Simulation summary

When a sheet of NbSe2 is calculated with DFT (PBEsol), the lattice constant a is 3.418 Å, the mean distance to the nearest neighbour is 2.586 Å and the height between the outermost atoms is 3.342 Å.

When NaBiS2 in R-3m is calculated with DFT (PBE), the volume is 24.6 Å³ per atom.

We ran DFT (PBE) on SnSi₅C₃Ge₃ in P3m1 (-1% uniaxial strain along [0001]) and found that its mean transverse strain is 0.180 %.

When L12 PdCu₃ in Pm3̄m (-1% biaxial strain in the (111) plane) is calculated with DFT (PBEsol), the volume is 12.1 Å³ per atom. Experiment gives unstrained PdCu3 (Pm-3m) a volume of 12.56 Å³/atom (diffraction).